Calculated properties

compound & space group & case & theory & result & expt. \\
\hline
CaCd$_2$Sb$_2$ & P$\bar{3}$m1 & pressurized to 6 GPa & HSE06 & calculated band gap 0.82 eV & - \\
LuCuO$_2$ & R$\bar{3}$m & - & r²SCAN & mean atomic volume 14.5 Å³/atom & - \\
cinnabar-type HgSe & P3221 & - & PBEsol+D3(BJ) & mean atomic volume 23.8 Å³/atom & HgSe (F-43m): volume 28.07 Å³/atom (diffraction) \\
Sc$_3$Ti$_3$W$_2$Zn$_4$ & I4/mmm & - & r2SCAN+D3(BJ)-ATM & mean atomic volume 16.9 Å³/atom & - \\